First-principles data

DD-r2SCANH with spin-orbit coupling run on monoclinic Ba2Mg3As2Te2 in #10 finished: DD-r2SCANH minimum direct gap minus fundamental gap = 0.00 eV
r2SCAN+rVV10 run on orthorhombic Li2NiO2 finished: mean atomic volume = 9.1 Å³/atom; vs lab value: volume = 9.39 Å³/atom (diffraction)
r2SCAN run on trigonal PbGe2O6 in #162 finished: bulk modulus K = 189 GPa
r2SCAN+U run on KMn4NCl6 in F-43m finished: density ρ = 2.72 g/cm^3, decomposition energy ΔE_d (compound minus competing phases) = 61 meV per atom
r2SCAN+U run on TlCrCl3 in C2/c finished: formation energy from the elements = -1.29 eV atom⁻¹
r2SCAN run on orthorhombic CuCd2O3 in #71 finished: mean atomic volume = 12.0 Å³/atom
HSE06 run on KBeP in P213 finished: calculated direct band gap = 2.23 eV
r2SCAN run on cubic ThPb in #198 finished: net magnetization = 0.20 μB/atom
r2SCAN run on Na6Si2O7 in P1 finished: density ρ = 2.65 g/cm^3, decomposition energy ΔE_d (compound minus competing phases) = 33 meV per atom, cohesive energy of the solid = 4.73 eV atom⁻¹
PBE run on orthorhombic Cl in #64, non-spin-polarized finished: mean atomic volume = 35.8 Å³/atom; vs lab value: Cl (P42/ncm): volume = 28.03 Å³/atom (diffraction)
PET-MAD, anharmonic (SCPH), on a structure that the potential relaxed and DFT didn't run on tetragonal BaHg2Sn2 in #139, temperature: 300 finished: minimum static SCPH frequency in the supercell at 300 K with a machine-learning interatomic potential = 19 1/cm, static frequency of the softest cell-doubling mode at 300 K (SCPH, machine-learned potential) = 21 1/cm, lattice anharmonicity σ for thermal plus zero-point displacements at 300 K by SCPH with a machine-learning force field = 0.33, MLIP-based SCPH lattice vibrational free energy at 300 K = -92.0 meV per atom, dynamical stabilization temperature (SCPH, machine-learned potential) = 0.0 K, anharmonicity score at 300 K for classical nuclei from SCPH with an ML potential = 0.33
r2SCAN+U fit to orders run on CrCl2F in Immm finished: magnon band width W_mag (fit to spin configurations) = 23 meV, Weiss constant from a fit to ordered spin states = -59 K, spin-wave velocity v_sw from exchange constants fitted to different magnetic orders = 8.1 km/s, MFA antiferromagnetic transition temperature T_N by energy-mapping analysis = 102 K
r2SCAN+rVV10 run on orthorhombic CsSrBi in #62 finished: mean atomic volume = 45.3 Å³/atom
r2SCAN run on cubic perovskite TlMnCl3 in #221 finished: mean atomic volume = 25.0 Å³/atom
r2SCAN+rVV10 run on tetragonal Cs3Tl2Cl5 in #123 finished: net magnetization = 0.00 μB/atom
PBE run on USn3 in Pm-3m finished: density ρ = 9.88 g/cm^3, decomposition energy ΔE_d (compound minus competing phases) = -34 meV per atom, cohesive energy of the solid = 4.10 eV atom⁻¹, electronic density of states at the Fermi level N(E_F) = 1.56 per eV per atom; vs lab value: density = 9.95 g/cm³ (L12)